Bi1 Fe1 O3 (R-3c); MS-PBEl; volume: 12.3 Å3/atom; vs measured: Bi1 Fe1 O3 (R3c): volume = 12.48 Å³/atom (diffraction)
Ga3 Mg4 Pt2 (C2/m); MACE-MPA-0 (machine-learned potential); volume: 18.2 Å3/atom
Cu2 Li1 S2 Se2 Ta1 (P2); DFT-PBEsol; volume: 23.2 Å3/atom
Ru2 Si4 Ti1 V3 (Amm2); DFT-r2SCAN; volume: 13.6 Å3/atom
TlSe-type In0.5Ga0.5Se; DFT-PBEsol; volume: 24.8 Å3/atom
CsK2AsO4 (I-42m); r²SCAN+D3(BJ); volume: 19.7 Å3/atom
Hg2Zn5Cd3S2Te8 (P1); GAM; volume: 32.3 Å3/atom
Al2 Ge1 Se1 (Pmmm); optB88-vdW; volume: 19.7 Å3/atom
ZrNiGe (Pnma); DFT-r2SCAN; volume: 15.5 Å3/atom
Ge1 Nb1 Pd1 (Pnma); PET-OMat-S (machine-learned potential); volume: 16.2 Å3/atom
Al1 Au3 Cu1 Ga3 Zr4 (R3m); DFT-PBEsol; volume: 19.5 Å3/atom
ZrAuAl (F-43m); DFT-HSE06; volume: 20.6 Å3/atom
Co2 Pt1 (C2/m); DFT-PBEsol; volume: 12.1 Å3/atom
Nb5 Rh1 (P2/m); DFT-PBEsol; volume: 16.8 Å3/atom
ordered In0.25Ga0.75Te0.5S0.5 (Cm); PET-OMAD-S+D3(BJ) (machine-learned potential); volume: 24.8 Å3/atom
Mg1 S1 Se2 Te3 Zn5 (Pm); DFT-r2SCAN; volume: 25.6 Å3/atom
Mg2Pt4Al3Ga (Pmm2); DFT-PBEsol; volume: 16.5 Å3/atom
Br1 Ca3 Cl2 P1 (P4/mmm); LC-ωPBE; volume: 27.1 Å3/atom
Ba1 Si2 (C2/m); DFT-PBEsol; volume: 24.5 Å3/atom; vs measured: Ba1 Si2 (P-3m1): volume = 25.20 Å³/atom (diffraction)
Li2PtBr6 (P-31m); rVV10; volume: 25.8 Å3/atom
Co2 Cs4 F2 S3 Se1 (Cm); DFT-r2SCAN; volume: 22.7 Å3/atom
Ba4Se3Te (Pmmm); MACE-MPA-0 (machine-learned potential); volume: 38.9 Å3/atom
Bi2 Ir1 Sc4 (I4/mcm); MACE-MPA-0 (machine-learned potential); volume: 24.7 Å3/atom
Fe2 K1 Se3 (Cmcm); DFT-PBEsol; volume: 21.7 Å3/atom